{"compound": "Hf11 N15", "space_group": "C2/m", "system": "Hᵢ", "method": "DFT (r2SCAN)", "binding energy of one added H atom [eV]": 2.61, "volume that one added H atom takes up [Å³]": -0.3, "change of the cell's net moment with one H atom added [μB]": 0.68}
{"compound": "Hf2ReIr", "space_group": "P4/mmm", "method": "DFT (r2SCAN)", "magnetic moment [μB/atom]": 0.0}
{"compound": "ramsdellite titanium dioxide", "system": "(001)-oriented surface", "method": "the study of adsorption in HSE06 (starting from r2SCAN's structures)", "adsorption energy of OH by HSE06 [eV]": 2.17}
{"compound": "Cu1 K1 O5 Te1", "space_group": "P2₁/m", "system": "(001)-oriented surface", "method": "r2SCAN+rVV10", "surface energy [J/m2]": 0.4}
{"compound": "γ′-vanadium pentoxide", "method": "DFT (r2SCAN)", "volume [Å³/atom]": 14, "experiment": "V2O5 (Pmmn): volume = 12.65 Å³/atom (diffraction)"}
{"compound": "Hf8N5", "space_group": "P-4m2", "system": "(001) surface", "method": "DFT (r2SCAN)", "surface energy [J/m2]": 1.7}
{"compound": "Ca15 Mg1 O48 Se16", "space_group": "P1", "method": "r2SCANh", "volume [Å³/atom]": 14}
{"compound": "ScMgHf14C8N8", "space_group": "Pm", "system": "(10-1) surface", "method": "DFT (r2SCAN)", "surface energy [J/m2]": 1.7}
{"compound": "Yb6Ga2As2Se5", "space_group": "R-3m", "method": "r2SCAN+rVV10", "volume [Å³/atom]": 24}
{"compound": "B4 Ho1 Sc1", "space_group": "P6/mmm", "system": "(10-12)-oriented surface", "method": "DFT (r2SCAN)", "work function [eV]": 3.5}
{"compound": "NaNb4C3As2", "space_group": "R-3m", "method": "DFT (r2SCAN)", "shear modulus [GPa]": 64, "Young's modulus [GPa]": 168}
{"compound": "SrMgMo6S8", "space_group": "P1", "method": "r2SCAN+rVV10", "volume [Å³/atom]": 19}